Crystal; Space group; Case; observed; Method; Volume [Å³ per atom]
Rb2Ag2SiGeO6; C2; -; -; PBEsol; 16
Nb₄AlC₃ MAX phase; -; +0.75% strain applied along the [1-100] axis; -; PBEsol; 13
rutile CoF₂; -; (001) biaxial strain, ε = -1.6%; unstrained CoF2 (P42/mnm): volume = 11.68 Å³/atom (diffraction); PBEsol; 11
anatase (TiO₂); -; +2% strain applied along the [110] axis; unstrained TiO2 (I41/amd): volume = 11.37 Å³/atom (298 K, diffraction); Buckingham (force field); 11